tetragonal BiSn (I-4m2, tetragonal) by r²SCAN+rVV10 -> mean atomic volume 30.4 A^3/atom
orthorhombic Ir<sub>2</sub>Ga<sub>4</sub>In<sub>12</sub>O<sub>15</sub> (Pnn2, orthorhombic) by DFT (r2SCAN) -> mean atomic volume 15.2 A^3/atom
tetragonal In<sub>3</sub>CuP<sub>2</sub>Te<sub>2</sub> (P-4m2, tetragonal) by DFT (r2SCAN) -> mean atomic volume 27.9 A^3/atom
trigonal CrVGeC (P-3m1, trigonal) by DFT (r2SCAN) -> mean atomic volume 11.9 A^3/atom
orthorhombic Sn<sub>2</sub>ZrO<sub>6</sub> (Pbcn, orthorhombic) by DFT (r2SCAN) -> mean atomic volume 12.1 A^3/atom
cubic Ba<sub>16</sub>O<sub>15</sub>S (Im-3m, cubic) by DFT-PBEsol -> mean atomic volume 21.4 A^3/atom
trigonal Bi<sub>2</sub>RhNi (P-3m1, trigonal) by DFT (r2SCAN) -> mean atomic volume 20.2 A^3/atom
trigonal Mg<sub>4</sub>Bi<sub>2</sub>O<sub>9</sub> (P-3c1, trigonal) by r²SCAN+rVV10 -> mean atomic volume 11.4 A^3/atom
MgZn4Te5 (P3m1) by DFT (r2SCAN) -> mean atomic volume 29.6 A^3/atom
hexagonal Y<sub>5</sub>Sb<sub>3</sub> (P6<sub>3</sub>/mcm, hexagonal) by r²SCAN+rVV10 -> mean atomic volume 27.3 A^3/atom
triclinic Mg<sub>3</sub>Al<sub>4</sub>Rh(HPO<sub>4</sub>)<sub>4</sub>(PO<sub>4</sub>)<sub>4</sub>·8H<sub>2</sub>O (P1, triclinic) by DFT (r2SCAN) -> mean atomic volume 10.0 A^3/atom
diopside (CaMgSi2O6) (C2/c) by HSEsol -> mean atomic volume 10.8 A^3/atom [observed: volume 10.93 Å³/atom (10 K, diffraction)]
AgIrS2 (R-3m) by r²SCAN+rVV10 -> mean atomic volume 19.4 A^3/atom
Nd11Ni4In9 (Cmmm) by DFT (r2SCAN) -> mean atomic volume 25.7 A^3/atom
monoclinic Ti<sub>3</sub>Zr<sub>2</sub>Si<sub>4</sub> (P2<sub>1</sub>/c, monoclinic) by DFT (r2SCAN) -> mean atomic volume 16.2 A^3/atom
HfZr4C4 (P-1) by DFT (r2SCAN) -> mean atomic volume 14.4 A^3/atom
monoclinic Ti<sub>12</sub>MgSr<sub>7</sub>O<sub>32</sub> (Cm, monoclinic) by hybrid DFT (HSE06) -> mean atomic volume 13.1 A^3/atom
monoclinic Ga<sub>5</sub>Ag<sub>7</sub> (C2/m, monoclinic) by r²SCAN+rVV10 -> mean atomic volume 16.6 A^3/atom
rhombohedral Sb<sub>3</sub>AsS<sub>6</sub> (R3m, rhombohedral) by r²SCAN+rVV10 -> mean atomic volume 23.3 A^3/atom
rhombohedral CdBa<sub>2</sub>B<sub>6</sub>O<sub>12</sub> (R-3, rhombohedral) by DFT (r2SCAN) -> mean atomic volume 12.2 A^3/atom
monoclinic Ti<sub>5</sub>SrO<sub>11</sub> (P2<sub>1</sub>/c, monoclinic) by DFT (r2SCAN) -> mean atomic volume 11.6 A^3/atom
murdochite-type Ni6MnO8 (Fm-3m) by r²SCAN+U+rVV10 -> mean atomic volume 9.6 A^3/atom [observed: volume 9.60 Å³/atom (diffraction)]
sarcopside ferrous phosphate by hybrid DFT (HSE06) -> mean atomic volume 11.7 A^3/atom [observed: volume 11.52 Å³/atom (60 K, diffraction)]
orthorhombic Mg<sub>2</sub>AsN<sub>3</sub> (Cmc2<sub>1</sub>, orthorhombic) by DFT (r2SCAN) -> mean atomic volume 12.0 A^3/atom